Crystal	Space group	System	Method	Remark	Result	measured
AlCoF₆	R3̄	-	r²SCAN	-	D_calc 3.685 g/cc; average nearest-neighbor distance ⟨dNN⟩ 1.819 Å; lattice constant a 4.921 Å; cell length c 12.89 Å; mean distance d_avg of the 6 nearest atoms from the Al site 1.805 Å	-
chalcopyrite MgP₂Si	-	+2.25% shear strain between [100] and [001]	r²SCAN	-	average nearest-neighbor distance ⟨dNN⟩ 2.321 Å; distance from silicon to the closest atom in its first coordination shell 2.246 Å; longest Si bond length in the first coordination shell 2.261 Å	-
AsCa₂SbZn	Cmc2₁	-	r²SCAN	-	direction-averaged hole mass mh (harmonic mean) 0.394 mₑ	-
F₄Tl₂Zn	I4/mmm	-	HSE	-	calculated minimum direct band gap 4.915 eV	-
Ge₂W	I4/mmm	-	rev-vdW-DF2	-	density of electronic states g(E) within roughly 0.2 eV on either side of the Fermi level 0.318 states/eV per atom; average Fermi velocity 4.643 10⁵ m/s	-
RuNi4Al5	P4/mmm	-	r2SCAN+rVV10	-	density of electronic states g(E) within roughly 0.2 eV on either side of the Fermi level 0.460 states/eV per atom	-
As₃Au₂Ba₃Pt	R32	-	HSE03	without LO-TO splitting	highest phonon wavenumber at q = 0 (without LO–TO splitting) 201 1/cm	-
ordered YMo₀.₅W₀.₅O₄	C2	-	HSE03	doubtful	calculated electronic band gap 0.94 eV	-
MgTa2O6	P42/mnm	+3% biaxial strain in the (001) plane	RS-DDH	-	calculated electronic band gap 4.79 eV	unstrained MgTa2O6 (P42/mnm): band gap = 4.28 eV (absorption edge in optical transmission)
La₂NiZn	Amm2	-	r²SCAN	without LO-TO splitting	highest phonon wavenumber at q = 0 (without LO–TO splitting) 173 1/cm	-
3R-CuInO₂	-	-	HSE	-	calculated electronic band gap 1.67 eV	-
Ag₂AuIn	Pmmm	-	GGA-PBEsol	-	volume 17.8 Å3/atom	-
Br₃CsPb	I4/mcm	+0.8% biaxial strain in the (110) plane	GGA-PBEsol	-	volume 39.6 Å3/atom	unstrained Br3CsPb (Pnma): volume = 39.83 Å³/atom (diffraction)
F₆SSr	C2	-	GGA-PBEsol	doubtful	average nearest-neighbor distance ⟨dNN⟩ 1.923 Å; lattice constant a 6.392 Å; lattice parameter b 6.374 Å; cell length c 6.282 Å; cell angle beta (conventional cell) 112.8 degrees	-
AlB₂	P6/mmm	-	LDA	without LO-TO splitting	highest phonon wavenumber at q = 0 (without LO–TO splitting) 1006 1/cm	highest zone-centre phonon = 980 cm⁻¹ (hexagonal AlB2-type, Raman scattering)
KRhTe₂	R3̄m	-	GGA-PBEsol	-	bulk elastic modulus 45 GPa	-